First-principles data

CaMgPI (space group R3m), on the lattice of CaMgPBr by PBE0@PBE -> calculated direct gap Eg,dir 3.884 eV
SnZnS2 (space group #187), under 1.5 GPa pressure by HSE06@PBE -> calculated direct gap Eg,dir 1.060 eV
ordered InSe0.25S0.75 (space group #1) by HSE06@PBE -> calculated direct gap Eg,dir 2.205 eV
Y2Si2O5Se2 (space group I4/mmm), at 4 GPa by HSE -> calculated direct gap Eg,dir 1.609 eV
InGa5N6 (space group #8) by HSE06@PBE -> calculated direct gap Eg,dir 2.483 eV
α-quartz silicon dioxide (space group #154), under biaxial strain of +2% in the (0001) plane by HSE06@PBE -> calculated direct gap Eg,dir 7.877 eV [experiment: unstrained SiO2 (P42/mnm): optical gap = 8.75 eV (single crystal, 290 K, optical absorption threshold)]
Ba2ZrTiO6 (space group #225), under biaxial strain of +2% in the (001) plane by r²SCAN -> calculated direct gap Eg,dir 2.646 eV
InAl5N6 (space group #157) by HSE06@PBE -> calculated direct gap Eg,dir 4.175 eV
ordered Ga0.375Al0.625As (space group #156), under biaxial strain of -2.4% in the (11-20) plane by r²SCAN -> calculated direct gap Eg,dir 1.103 eV
GeBi3SbS7 (space group #156), under biaxial strain of -2% in the (0001) plane by HSE06@PBE -> calculated direct gap Eg,dir 1.011 eV
MgCd2Zn3O6 (space group #8) by r²SCAN -> calculated direct gap Eg,dir 0.919 eV
AlInO3 (space group P63/mmc), on the lattice of ScInO3 by GGA-PBE -> calculated direct gap Eg,dir 1.544 eV
InSe, sheet, +1% biaxial strain in its plane by PBE0@PBE -> calculated direct gap Eg,dir 2.577 eV
CsLiTa2O6 (space group #123), cell parameters taken from RbLiTa2O6 by HSE06@PBE -> calculated direct gap Eg,dir 3.768 eV
Ca2BiTaO6 (space group #87) by LDA -> calculated direct gap Eg,dir 2.341 eV
SrBi2O6 (space group P-31m) by GGA-PBEsol -> calculated direct gap Eg,dir 1.546 eV
K6Si2O7 (space group P21/c) by GGA-PBEsol -> calculated direct gap Eg,dir 3.636 eV
ordered Ge0.375Si0.625 (space group #156) by PBE0 -> calculated direct gap Eg,dir 2.035 eV
diamond-cubic elemental silicon, under 1.5 GPa pressure by HSE -> calculated direct gap Eg,dir 3.393 eV [experiment: Si (diamond, Fd-3m) at ambient pressure: smallest direct gap = 3.4 eV (approximate)]
LiBiHf2O6 (space group #12), under biaxial strain of -1.6% in the (001) plane by GGA-PBE -> calculated direct gap Eg,dir 3.148 eV
InAl2As2Sb (space group #44), -3% axial strain in the [001] direction by GGA-PBEsol -> calculated direct gap Eg,dir 0.521 eV
CuGaTi2O6 (space group #146), -0.8% axial strain in the [1-100] direction by GGA-PBE -> calculated direct gap Eg,dir 1.004 eV
OsGe (space group #198) by GGA-PBEsol -> calculated direct gap Eg,dir 0.400 eV
CsCl-type caesium bromide (space group #221), under 3 GPa pressure by PBE+D3(BJ) -> calculated direct gap Eg,dir 4.708 eV [experiment: CsBr (CsCl type, Pm-3m) at ambient pressure: band gap = 7.3 eV (mostly low-temperature values)]